Calculated properties

DFT-PBEsol predicts that Mg3Al3Si2TaO14 [P321] has an E_form of -2.90 eV per atom.
optPBE-vdW gives CoIrPt4Al8 [C2/m] ((010) in-plane biaxial strain of -2.4%, no out-of-plane cell relaxation) a theoretical bandgap energy of 0.00 eV.
hybrid DFT (HSE06) predicts that La4Ti3O12 [R-3] has a unit-cell edge length a of 5.545 Å, a c-axis lattice parameter of 26.16 Å, a crystal density of 6.373 g cm⁻³, a mean nearest-neighbor separation of 2.012 Å, a shortest center-to-vertex distance in the O coordination polyhedron of 1.857 Å and a first-shell O bond distance (max.) of 2.094 Å. Experiment gives it a = 5.551, c = 26.178 Å (12R).
DFT (r2SCAN) gives PbMg2Zn2SeTe4 [Cm] (on the lattice of HgMg2Zn2SeTe4) a mean nearest-neighbor separation of 2.675 Å and a ⟨d⟩ from the Pb site to its 4 NNs of 3.120 Å.
MACE-MPA-0 (machine-learned potential) predicts that Pd12NiSn3 [P4/mmm] has a lowest zone-center optical phonon frequency (negative if imaginary) of 50.31 cm⁻¹.
MACE-MPA-0 (machine-learned potential) gives Ca2PdAu3In2 [P3m1] ((0001)-plane biaxial strain: +1%) a strain energy of 1.685 meV atom⁻¹ and an average in-plane stress (tensile positive) of 1.181 GPa.
DFT (r2SCAN) predicts that ZrPtSi [Pnma] (uniaxial strain ∥ [100]: +3.6%) has a unit-cell edge length a of 6.871 Å, a b-axis length of 3.860 Å, a c-axis lattice parameter of 7.515 Å, a crystal density of 10.48 g cm⁻³, a mean nearest-neighbor separation of 2.568 Å and a shortest center-to-vertex distance in the Pt coordination polyhedron of 2.460 Å. Experimentally, ZrPtSi (Pnma) has a = 6.597, b = 3.902, c = 7.54 Å (powder XRD, on the paper's own axes).
DFT-PBEsol gives ZnAl2O4 spinel [Fd-3m] (+1.2% biaxial strain in the (111) plane) an average electron effective mass of 0.33 m_0.
DFT (r2SCAN) predicts that MgSc2SnO6 [P-6m2] has an average electron effective mass of 0.71 m_0.
DFT (r2SCAN) gives Ta5Cr3 [P4/mmm] a DOS within ~0.2 eV of E_F of 1.110 states/eV per atom.
MS-B86bl predicts that In2PbFeCl6 [R-3] has a DOS within ~0.2 eV of E_F of 0.520 states/eV per atom, a spin polarisation of the electronic states near the Fermi level of -100 % and a largest atomic spin magnetic moment of 3.535 μ_B.
DFT-PBEsol gives Cs2UO2I4 [C2/m] a Voigt–Reuss–Hill shear modulus of 3.09 GPa, a Hill-averaged Young's modulus of 8.27 GPa, a transverse wave speed c_T in a polycrystalline solid of 0.785 km s⁻¹ and a Debye temperature (elastic) of 77.76 K.